r2SCAN+U gives Ni₂CaO₄ [Pbcm] a cell volume per atom of 10.1 Å³ per atom.

r2SCAN meta-GGA gives Sc₂Eu₃Sb₃O₁₄ [Cm] a cell volume per atom of 13.1 Å³ per atom.

r2SCAN+rVV10 predicts that Fr₂SiTe₄ [C2/m] has a cell volume per atom of 44.4 Å³ per atom.

r2SCAN meta-GGA predicts that HgAu₂Cs₂ [C2/c] has a cell volume per atom of 36.5 Å³ per atom.

r2SCAN+rVV10 gives NpHgTl₂Cl₈ [P2/m] a cell volume per atom of 32.2 Å³ per atom.

r2SCAN+rVV10 gives Al₂GaSb₃ [Cc] a cell volume per atom of 28.9 Å³ per atom.

r2SCAN meta-GGA predicts that Sn₇Ru₅ [I4mm] has a cell volume per atom of 19.6 Å³ per atom.

r2SCAN+rVV10 gives C₁₀H₉N₃O₄ [P1̄] a cell volume per atom of 9.2 Å³ per atom.

When Pb2VO9As2 (P21/c) is measured, the volume is 13.39 Å³/atom (293 K, diffraction). r2SCAN+U predicts that Pb₂VO₉As₂ [P2₁/c] has a cell volume per atom of 13.4 Å³ per atom.

r2SCAN meta-GGA predicts that MgCoZn11 [C2/m] has a cell volume per atom of 14.5 Å³ per atom.

r2SCAN meta-GGA predicts that BaNi2Bi2 [I4/mmm] has a cell volume per atom of 24.9 Å³ per atom.

r2SCAN meta-GGA predicts that InAl2B28 [P1] has a cell volume per atom of 8.0 Å³ per atom.